CO2 (#136) by vdW-DF-cx => elastic stiffness constant C33 7.17 GPa, elastic stiffness constant C44 5.10 GPa, isotropic Poisson ratio (VRH) 0.283; vs experimental value: CO2 (Pa-3): Poisson's ratio 0.26 (80 K)
ZnPd2RuSc4 (#166) by GGA-PBEsol => elastic stiffness constant C33 188.5 GPa, elastic stiffness constant C44 48.90 GPa, isotropic Poisson ratio (VRH) 0.318, isotropic aggregate V_P 5.203 km/s, S-wave velocity of the polycrystalline material 2.688 km/s, θ_D from elastic constants 347.3 K